Calculated properties

Mn2PdH [I-4m2, #119] by DFT-r2SCAN → theoretical band-gap energy 0.00 eV
KLuCdPo3 [Cmcm, #63] by DFT-HSE06 → theoretical band-gap energy 1.52 eV
SrI2 (strontium iodide) [Fm-3m, #225] by DFT-HSE06 → theoretical band-gap energy 4.01 eV
AcOI (actinium oxyiodide) [P4/nmm, #129] by r²SCAN+D4 → theoretical band-gap energy 4.27 eV
Ra2AcTaO6 [R3, #146] by DFT-HSE06 → theoretical band-gap energy 4.93 eV
Cs3K2ThP3 [C2/m, #12] by DFT-HSE06 → theoretical band-gap energy 1.54 eV
CaDyS2 [Fd-3m, #227] by DFT-r2SCAN (remark: 4f levels left out) → theoretical band-gap energy 0.00 eV
TaPt6Sb [P21/m] by DFT-r2SCAN → theoretical band-gap energy 0.00 eV
K2CoPt3Te6 [P-3m1] by r²SCAN+rVV10 → theoretical band-gap energy 0.00 eV
NbO2I2 [P-1, #2] by r²SCAN+D4 → theoretical band-gap energy 0.25 eV
HgBO2 [C2, #5] by DFT-HSE06 → theoretical band-gap energy 4.07 eV
Sr2PtTl4In4 [P4/mmm, #123] by DFT-r2SCAN → theoretical band-gap energy 0.00 eV
ordered ReSe1.5S0.5 [P-1, #2] by DFT-HSE06 → theoretical band-gap energy 1.77 eV
CsBiO2 [C2/c, #15] by DFT-HSE06 → theoretical band-gap energy 3.39 eV
Li2ZnTi3O8 [R3m, #160] by DFT-HSE06 → theoretical band-gap energy 4.08 eV
CClF3 (R-13) [Cmc2_1, #36] by DFT-HSE06 → theoretical band-gap energy 8.60 eV
TaVO5 [P21/c], no spin by DFT-r2SCAN → theoretical band-gap energy 2.29 eV
CsThAu4 [R-3m, #166] by DFT-r2SCAN → theoretical band-gap energy 0.00 eV
BIBO (BiBO) by DD-RSH-CAM with spin-orbit coupling → theoretical band-gap energy 6.68 eV; vs measured: band gap 4.55 eV (single crystal)
InZrCl4F [Pmmn] by DFT-HSE06 → theoretical band-gap energy 3.18 eV
vacancy-ordered double perovskite cesium hexachlorozirconate by HSE06+D3 → theoretical band-gap energy 5.00 eV; vs measured: Cs2ZrCl6 (Fm-3m): optical gap 4.77 eV (nanostructure, UV-visible absorption onset)
Na2MgH4 [I4/mmm, #139] by DD-r²SCANH → theoretical band-gap energy 6.12 eV
GaBr3Cl6 [R32, #155] by rev-vdW-DF2 → theoretical band-gap energy 1.56 eV
Zn2Ga2Te5 [Imm2, #44] by DFT-HSE06 → theoretical band-gap energy 0.93 eV